DFT results

Al3GeSc2Si (space group P-1), +4.5% biaxial strain in the (001) plane
functional: r2SCAN
volume: 18.4 Å³ per atom

C8H6BrN (space group P-1)
functional: HSE06+D3
volume: 11.9 Å³ per atom
experiment: volume = 12.22 Å³/atom (296 K, diffraction)